How well do first-principles methods describe Bi3(Se2O5)(SeO3)3F (P21)?

Volume
- measured: 15.92 Å³/atom (296 K, diffraction)
- calculated, r²SCAN: 16.33 Å³/atom